DFT results

crystal & space group & functional & remark & atomic volume [Å^3/atom] & experiment \\
\hline
La$_2$CoPdC & P4/mmm, no. 123 & PET-OMat-S (machine-learned potential) & - & 20 & - \\
CdZn$_4$Se$_4$Te & R3m, no. 160 & r2SCAN & - & 25 & - \\
Zn$_2$SnGeS$_6$ & R3, no. 146 & rev-vdW-DF2 & - & 20 & - \\
FeSbSe & P2$_1$/c, no. 14 & HSE06 & - & 18 & - \\
Ag2InSe2S & Cc & PBEsol & - & 25 & - \\
calcium magnesium silicide & P4/nmm, no. 129 & PBEsol & - & 23 & CaMgSi (Pnma): volume = 22.68 Å³/atom (100 K, diffraction) \\
Ta$_2$Ru$_3$Rh$_3$ & Pm, no. 6 & PBEsol & - & 14 & - \\
CsMnVCl6 & P312 & MACE-MPA-0 (machine-learned potential) & - & 32 & - \\
Cd$_2$Si$_2$Sb$_3$As & C2, no. 5 & SevenNet-l3i5 (machine-learned potential) & - & 30 & - \\
IrRhPd & P-3m1 & PBEsol & - & 14 & - \\
Ta3Zr3GaBi2 & P-62m & SCAN & doubtful: the cell's symmetry or starting geometry may have kept it from a lower structure & 21 & - \\
cobalt & R$\bar{3}$m, no. 166 & PET-OMat-S (machine-learned potential) & - & 11 & Co (Fm-3m): volume = 11.17 Å³/atom (diffraction) \\
Ni$_6$Ag$_2$CoCu$_3$Sn$_4$ & Cm, no. 8 & r2SCAN & doubtful & 14 & - \\
HfZrO & P3m1, no. 156 & HSE06 & - & 16 & - \\
InGa4P5 & I-4m2 & r2SCAN & - & 21 & - \\
LaRhSn & P$\bar{6}$2m, no. 189 & PBEsol & - & 22 & - \\
MgCu$_2$I$_4$ & I$\bar{4}$2m, no. 121 & PBEsol+D3(BJ) & - & 30 & - \\
Au$_3$Cu$_8$ & C2/m, no. 12 & PBEsol & - & 13 & - \\
ZrTi$_6$Sn$_2$Si$_2$ & R3m, no. 160 & PBEsol & - & 17 & - \\
Hf$_3$SnS$_8$ & P2/m, no. 10 & PET-OMat-S+D3(BJ) (machine-learned potential) & - & 22 & - \\
BaAgSbSe$_3$ & P2$_1$/m, no. 11 & MS1 & - & 29 & - \\
Sb$_4$TeSe$_3$Br$_4$ & P3m1, no. 156 & HSE06+D3 & - & 31 & - \\
Ni2InSn2 & Pmmn & r2SCAN+rVV10 & - & 18 & - \\
Cs4Ca4AsPSb2 & I4mm & PBEsol & - & 38 & - \\